First-principles data

[DFT (r2SCAN)] CV2 in P-3m1: lattice parameter a = 2.877 angstrom, unit cell dimension c = 4.502 angstrom, ρ_calc = 5.861 g cm⁻³, mean nearest-neighbor separation = 2.017 angstrom [expt.: a = 2.9, c = 4.587 Å (Mo2C type), density = 5.75 g/cm³ (Mo2C type, x-ray)]
[hybrid DFT (HSE06)] lanthanum tantalate (LaTaO4) in I41/a, biaxially strained by +1.2% in the (001) plane: lattice parameter a = 5.468 angstrom, unit cell dimension c = 11.49 angstrom, ρ_calc = 7.422 g cm⁻³, mean nearest-neighbor separation = 1.974 angstrom, shortest Ta–neighbor distance in the first coordination shell = 1.868 angstrom, largest Ta–ligand distance in the first coordination shell = 1.868 angstrom
[DFT (PBEsol)] SrCd2InSn in Fmm2: lattice parameter a = 6.581 angstrom, b-axis lattice constant = 6.597 angstrom, unit cell dimension c = 12.34 angstrom, ρ_calc = 6.769 g cm⁻³, mean nearest-neighbor separation = 2.967 angstrom, average nearest-neighbor distance around Cd (CN = 4) = 2.879 angstrom
[hybrid DFT (HSE06)] Ag2GaLuS4 in I-4: lattice parameter a = 5.802 angstrom, unit cell dimension c = 11.41 angstrom, ρ_calc = 5.091 g cm⁻³, mean nearest-neighbor separation = 2.396 angstrom
[r²SCAN+D3(BJ)] molybdenum dioxide (MoO2) in R3m: lattice parameter a = 2.803 angstrom, unit cell dimension c = 14.85 angstrom, ρ_calc = 6.311 g cm⁻³, mean nearest-neighbor separation = 2.023 angstrom [expt.: MoO2 (P21/c): density = 6.47 g/cm³ (given as specific gravity)]
[DFT (r2SCAN)] GaPSSe3 in P1, biaxially strained by +0.5% in the (001) plane: lattice parameter a = 5.797 angstrom, b-axis lattice constant = 5.891 angstrom, unit cell dimension c = 6.106 angstrom, ρ_calc = 3.941 g cm⁻³, mean nearest-neighbor separation = 2.181 angstrom, shortest Se–neighbor distance in the first coordination shell = 2.215 angstrom
[hybrid DFT (HSE06)] BrCl2HRb4 in P2/m, +1% strain applied along the [100] axis: lattice parameter a = 8.213 angstrom, b-axis lattice constant = 4.689 angstrom, unit cell dimension c = 8.125 angstrom, ρ_calc = 2.779 g cm⁻³, mean nearest-neighbor separation = 3.294 angstrom, shortest Cl–neighbor distance in the first coordination shell = 3.274 angstrom
[hybrid DFT (HSE06)] rutile tin dioxide: lattice parameter a = 4.755 angstrom, unit cell dimension c = 3.188 angstrom, ρ_calc = 6.942 g cm⁻³, mean nearest-neighbor separation = 2.059 angstrom, shortest O–neighbor distance in the first coordination shell = 2.059 angstrom, largest O–ligand distance in the first coordination shell = 2.060 angstrom [expt.: a = 4.72, c = 3.18 Å (powder, room-temperature XRD), density = 6.95 g/cm³ (298 K)]